Computed values

## Ba2BiNbO6 (R-3)
an optimally tuned hybrid with spin-orbit coupling results
computed energy band gap: 3.02 eV
lab value: Ba2BiNbO6 (double perovskite, R-3): band gap = 2.8 eV (film, 300 K, UV-vis-NIR absorption)

## SnGa2CdN4 (No. 121)
DFT-HSE06 results
computed energy band gap: 1.37 eV

## Ag3CuIr4S8O32 (No. 12)
DFT-HSE06 results
computed energy band gap: 3.05 eV

## BeCu2SiTe4 (No. 82), start: HSE06
GW (G0W0 from HSE06) results
computed energy band gap: 1.51 eV

## ZnSr2O3 (No. 15)
DFT-HSE06 results
computed energy band gap: 4.16 eV

## kalsilite AlKSiO4 (No. 159)
DD-RSH-CAM results
computed energy band gap: 9.34 eV

## CaNi2Ge2 (I4/mmm)
DFT-r2SCAN results
computed energy band gap: 0.00 eV

## Zr8Cr8CuAg7S32 (No. 42)
DFT-HSE06 results
computed energy band gap: 1.34 eV